{"formula": "hafnium nitride HfN", "sg": "F-43m", "xc": "MS2", "density of states within about 0.2 eV of the Fermi level [states/eV per atom]": 0.314, "mean Fermi velocity [10⁵ m/s]": 7.634, "energy relative to the rocksalt structure [meV/atom]": 332.3}
{"formula": "Pd3Au2CuSn6", "sg": "P-3m1", "xc": "revPBE", "volume [Å³/atom]": 22.1}
{"formula": "ZrVP2Cl2", "case": "sheet, on the lattice of ZrVAs2Cl2", "xc": "AM05", "remark": "doubtful", "work function [eV]": 4.88}
{"formula": "D019 SnFe3", "case": "biaxial ε_∥ = +1%, (0001) plane", "xc": "PBEsol", "density of states within about 0.2 eV of the Fermi level [states/eV per atom]": 0.632, "spin polarisation near the Fermi level [%]": -0.27, "largest spin moment on one atom [μB]": 2.326, "measured": "unstrained SnFe3 (P63/mmc): ordered moment = 2.27 μB (single crystal, for Fe, 2 K, SQUID saturation magnetisation per Fe)"}
{"formula": "Sb2AlP2As", "sg": "I-4m2", "xc": "PBE", "formation energy [eV/atom]": 0.07}
{"formula": "tungsten hafnium telluride WHfTe4", "case": "2D slab, cell parameters taken from WMoTe4", "xc": "PBE", "density of states within about 0.2 eV of the Fermi level [states/eV per atom]": 0.726}
{"formula": "NaS", "sg": "F-43m", "xc": "PBE", "density of states within about 0.2 eV of the Fermi level [states/eV per atom]": 3.014, "mean Fermi velocity [10⁵ m/s]": 1.169, "energy relative to the P63/mmc structure [meV/atom]": 757.6}
{"formula": "scandium mercury aluminum carbide Sc6HgAlC2", "sg": "P4/mmm", "case": "biaxial ε_∥ = -1.5%, (001) plane", "xc": "PET-OMat-S (machine-learned potential)", "energy relative to the unstrained cell [meV/atom]": 5.743, "mean in-plane stress, positive in tension [GPa]": -3.409}
{"formula": "barium hafnium zirconium oxide Ba2HfZrO6", "sg": "P4/mmm", "case": "at a pressure of 4.5 GPa", "xc": "GLLB-SC", "remark": "doubtful", "hole mass (harmonic mean over directions) [m_e]": 1.453}
{"formula": "2H-SiC", "sg": "P63mc", "case": "+2.4% uniaxial strain along [1-100], other dimensions held", "xc": "GW (G₀W₀@PBE)", "computed smallest direct gap [eV]": 4.774, "measured": "unstrained SiC (3C, F-43m): smallest direct gap = 6.0 eV (298 K)"}
{"formula": "scandium indium aluminum nitride ScInAl2N4", "sg": "I-4", "case": "biaxial ε_∥ = +1%, (001) plane", "xc": "LDA", "volume [Å³/atom]": 12.2}
{"formula": "barium hafnium titanium oxide Ba3HfTi2O9", "sg": "Pmm2", "case": "biaxial ε_∥ = -0.8%, (001) plane", "xc": "LAK", "remark": "doubtful", "hole mass (harmonic mean over directions) [m_e]": 1.342}